{"formula": "MgLaAlO4", "sg": "I4mm", "xc": "DFT (PBE)", "electron effective mass [electron masses]": 0.35}
{"formula": "NiGa2O4", "sg": "R3m", "xc": "DFT (PBE)", "lattice constant a [Å]": 5.942, "lattice constant c [Å]": 14.57, "density [g/cm³]": 5.862, "mean distance to the nearest neighbour [Å]": 1.958, "shortest distance from Ni to its first shell of neighbours [Å]": 1.950, "longest distance from Ni to its first shell of neighbours [Å]": 2.099}
{"formula": "Rh5Ni", "sg": "P-6m2", "xc": "PET-OMat-S (machine-learned potential)", "bulk modulus [GPa]": 228}
{"formula": "NiPtAg2Cu4", "sg": "P4/mmm", "xc": "EAM (force field)", "volume [Å³ per atom]": 13.6}
{"formula": "SrCaNCl", "sg": "R3m", "xc": "DFT (PBE)", "lattice constant a [Å]": 3.783, "lattice constant c [Å]": 20.66, "density [g/cm³]": 3.446, "mean distance to the nearest neighbour [Å]": 2.644, "shortest distance from N to its first shell of neighbours [Å]": 2.495, "longest distance from N to its first shell of neighbours [Å]": 2.582}
{"formula": "YInTaNbO8", "sg": "P2", "xc": "r2SCAN meta-GGA", "electron effective mass [electron masses]": 1.81}
{"formula": "SrBiS2F", "case": "2D form", "xc": "SevenNet-l3i5 (machine-learned potential)", "formation energy [eV per atom]": -1.78}
{"formula": "YScN2", "sg": "P4/mmm", "case": "uniaxial strain ∥ [110]: -0.8%", "xc": "DFT (PBE)", "lowest optical phonon at the zone centre (negative if imaginary) [cm⁻¹]": -174.2}
{"formula": "Sr2HfSnO6", "sg": "I4/m", "xc": "r2SCAN meta-GGA", "formation energy [eV per atom]": -3.14}
{"formula": "In5N2As3", "sg": "R3m", "case": "uniaxial strain ∥ [0001]: -0.8%", "xc": "DFT-LDA", "density of states within about 0.2 eV of the Fermi level [states/eV per atom]": 0.145}
{"formula": "ordered Sn0.2Si0.8C", "sg": "P3m1", "case": "+0.8% (0001) biaxial strain", "xc": "GFN1-xTB (tight binding)", "remark": "without LO-TO splitting", "highest zone-center phonon [cm⁻¹]": 856}
{"formula": "Ag2Cl3", "sg": "R-3c", "xc": "GFN1-xTB (tight binding)", "volume [Å³ per atom]": 23.4}
{"formula": "SrMn2As2", "sg": "P-3m1", "case": "-1.6% (0001) biaxial strain", "xc": "DFT (PBE)", "volume [Å³ per atom]": 22.0}
{"formula": "ordered In0.5Ga0.5P", "sg": "P3m1", "measured": "In0.5Ga0.5P (phase not stated): band gap 1.83 eV (p-type)", "xc": "r2SCANh", "calculated band gap [eV]": 1.58}
{"formula": "CuBiNF", "sg": "P3m1", "xc": "r2SCAN meta-GGA", "electron effective mass [electron masses]": 0.75}
{"formula": "InBNSb", "sg": "Pmm2", "xc": "DFT (PBE)", "formation energy [eV per atom]": 0.06}
{"formula": "VSnS4", "sg": "P3m1", "case": "spins ferromagnetic", "xc": "r2SCAN meta-GGA", "calculated band gap [eV]": 0.00}
{"formula": "Tl4V2O7", "sg": "P-3m1", "case": "uniaxial strain ∥ [1-100]: +2%", "xc": "DFT (PBE)", "hole mass (harmonic mean over directions) [m_e]": 0.715, "energy relative to the unstrained cell [meV/atom]": 0.332, "uniaxial stress, positive in tension [GPa]": 0.254}
{"formula": "In2Ga3Al3N8", "sg": "Pm", "case": "+0.5% (100) biaxial strain", "xc": "PET-OMAD-S (machine-learned potential)", "volume [Å³ per atom]": 12.1}
{"formula": "Cu2O", "sg": "Pn-3m", "case": "+1.5% uniaxial strain along [111]", "xc": "rigid-ion Morse (force field)", "lowest optical phonon at the zone centre (negative if imaginary) [cm⁻¹]": -29.87}
{"formula": "Sr2HfZrO6", "sg": "P4/mmm", "xc": "DFT (PBEsol)", "volume [Å³ per atom]": 13.9}
{"formula": "SnTe2", "sg": "P-3m1", "xc": "PBE+D3(BJ)", "density [g/cm³]": 6.870, "mean distance to the nearest neighbour [Å]": 3.028, "lattice constant a [Å]": 4.281, "lattice constant c [Å]": 5.693, "mean distance from the Te site to its 3 nearest neighbours [Å]": 3.028}
{"formula": "InAl3N4", "sg": "Pm", "case": "+4.5% biaxial strain in the (001) plane", "xc": "DFT (PBE)", "hole mass (harmonic mean over directions) [m_e]": 3.673, "energy relative to the unstrained cell [meV/atom]": 47.40, "mean in-plane stress, positive in tension [GPa]": 13.64}
{"formula": "Ge4S2SeTe", "sg": "Pm", "case": "+2% (001) biaxial strain", "xc": "rev-vdW-DF2", "electron effective mass [electron masses]": 0.24}
{"formula": "ordered Zn0.5Hg0.5S", "sg": "P-4m2", "xc": "DFT (PBE)", "electron effective mass [electron masses]": 0.08}
{"formula": "PbHgS2", "sg": "P3m1", "xc": "PET-OMat-S (machine-learned potential)", "volume [Å³ per atom]": 31.4}
{"formula": "orthorhombic NaOH", "case": "pressure: 3 GPa", "xc": "HSE06@PBE", "calculated band gap [eV]": 4.97}
{"formula": "antifluorite Na2S", "xc": "GW (G₀W₀@LDA)", "calculated smallest direct gap [eV]": 4.163}
{"formula": "NaLaNi4Si2", "sg": "P-6m2", "xc": "DFT (PBEsol)", "calculated band gap [eV]": 0.00}
{"formula": "Zr2V3C2N3", "sg": "I4mm", "xc": "r2SCAN meta-GGA", "calculated band gap [eV]": 0.00}
{"formula": "BiNbO4", "sg": "P-1", "measured": "volume 13.55 Å³/atom (diffraction)", "xc": "r2SCAN meta-GGA", "volume [Å³ per atom]": 13.7}
{"formula": "scheelite-type SrWO4", "case": "pressure: 6 GPa", "measured": "SrWO4 (I41/a) at ambient pressure: highest zone-centre phonon 921 cm⁻¹ (room-temperature Raman scattering)", "xc": "PET-OMAD-S (machine-learned potential)", "remark": "without LO-TO splitting", "highest zone-center phonon [cm⁻¹]": 923}